Calculated properties

r²SCAN predicts that monoclinic KNaLi₂Be₄Sb₂P₂ in Cm has a computed band gap of 0.3 eV.
Experiment gives PbO2 (P42/mnm) a volume of 13.87 Å³/atom (diffraction). PBEsol predicts that monoclinic PbO₂ in C2/m has a volume of 15 Å³/atom.
r²SCAN predicts that cubic Ca₄Po₃S in Pm3̄m has a formation energy of -1.7 eV/atom.
r²SCAN gives cubic Hf₃TiO₈ in P4̄3m a shear modulus (Hill average) of 54.32 GPa, a Young's modulus (Hill average) of 151.8 GPa, an elastic constant C11 of 421.2 GPa, an elastic constant C12 of 160.4 GPa and an elastic constant C44 of 27.39 GPa.